| Formula | Space group | System | Theory | Remark | Highest-frequency Γ mode without LO–TO splitting [1/cm] | experiment |
|---|---|---|---|---|---|---|
| Nb2CN | P-3m1 | - | PET-OMat-S (machine-learned potential) | without LO-TO splitting | 690 | - |
| In2GaAlN4 | P21 | - | PET-MAD-S 1.6 (machine-learned potential) | without LO-TO splitting | 715 | - |
| BaSi | Cmcm | at 0.5 GPa | DFT-PBE | without LO-TO splitting | 326 | - |
| trigonal Te | P3121 | - | PBE+D3+SOC | without LO-TO splitting | 129 | highest zone-centre phonon 141.1 cm⁻¹ (hexagonal (trigonal) tellurium, Raman) |
| MgO | Fm-3m | -1.6% uniaxial strain along [111] | DFT (LDA) | without LO-TO splitting | 426 | unstrained MgO (rocksalt, Fm-3m): highest zone-centre phonon 396 cm⁻¹ (single crystal, 300 K, infrared spectroscopic ellipsometry) |
| GeSb2Se2Te2 | - | nanosheet | DFT (LDA) | without LO-TO splitting | 200 | - |
| marcasite-type RuAs2 | - | - | PET-MAD-S 1.6+D3(BJ) (machine-learned potential) | without LO-TO splitting | 313 | - |
| ordered Ga0.5Al1.5O3 | R-3 | +2% biaxial strain in the (0001) plane | DFT-PBEsol | without LO-TO splitting | 675 | - |
| ordered CdS0.5Se0.5 | P3m1 | at 1.5 GPa | DFT-PBEsol | without LO-TO splitting | 274 | - |
| CsCdSb | P4/nmm | - | PET-OMAD-S (machine-learned potential) | without LO-TO splitting | 135 | - |
| Co6PtNi | P-6m2 | - | EAM (force field) | without LO-TO splitting | 311 | - |
| calcite-type AlBO3 | - | - | DFT-PBEsol | without LO-TO splitting | 1246 | - |
| ordered CsBr0.5I0.5 | P4/mmm | - | RPBE | without LO-TO splitting | 67 | - |
| 4H-SiC | P63mc | -3% uniaxial strain along [0001], other dimensions held | DFT-PBEsol | without LO-TO splitting | 955 | unstrained SiC (3-layer polytype, F-43m): highest zone-centre phonon 795 cm⁻¹ (Raman) |
| ordered W0.5Mo0.5N | P-3m1 | - | PET-OMAD-S (machine-learned potential) | without LO-TO splitting | 629 | - |
| InBPSb | Pmm2 | - | SevenNet-l3i5 (machine-learned potential) | without LO-TO splitting | 704 | - |
| MnFeCo6 | P4/mmm | - | MEAM (force field) | without LO-TO splitting | 274 | - |
| TiGe2S2O4 | P1 | - | SevenNet-l3i5 (machine-learned potential) | without LO-TO splitting | 838 | - |
| wurtzite AlAs | P63mc | +0.75% uniaxial strain along [1-100] | CHGNet 0.3.0 (machine-learned potential) | without LO-TO splitting | 221 | unstrained AlAs (zinc blende, F-43m): highest zone-centre phonon 363 cm⁻¹ (Raman) |
| LaTeCl | P4/nmm | -3.6% uniaxial strain along [110] | PET-OMat-S (machine-learned potential) | without LO-TO splitting | 259 | - |
| hexagonal diamond (C) | - | - | GFN1-xTB (tight binding) | without LO-TO splitting | 1330 | C (diamond, Fd-3m): highest zone-centre phonon 1332 cm⁻¹ (single crystal, Raman) |
| wurtzite MgTe | P63mc | - | MACE-MPA-0+D3(BJ) (machine-learned potential) | without LO-TO splitting | 255 | - |
| Li4AuCuSb2 | R3m | - | optB88-vdW | without LO-TO splitting | 377 | - |
| CuAlTe2 | R-3m | - | DFT-PBE | without LO-TO splitting | 254 | - |
| NaLiHg | P-6m2 | - | RPBE | without LO-TO splitting | 282 | - |
| Pt3Cu | Pmmm | at 10 GPa | PET-MAD-S 1.6 (machine-learned potential) | without LO-TO splitting | 224 | - |
| ordered Mg0.25Hg0.25Zn0.5Te | P-4m2 | - | DFT-r2SCAN | without LO-TO splitting | 283 | - |
| LuTaN2F2 | P-4m2 | - | DFT-PBE | without LO-TO splitting | 596 | - |
| LaBi2O4Cl | P4/mmm | +2.25% shear strain between [110] and [001] | PET-OMat-S (machine-learned potential) | without LO-TO splitting | 517 | - |
| ordered Cd0.5Zn0.5S0.75Se0.25 | P3m1 | - | PET-OMat-S (machine-learned potential) | without LO-TO splitting | 310 | - |
| KPS3 | C2/m | - | DFT-PBE | without LO-TO splitting | 640 | - |
| rock salt HfC | - | - | TPSS | without LO-TO splitting | 440 | - |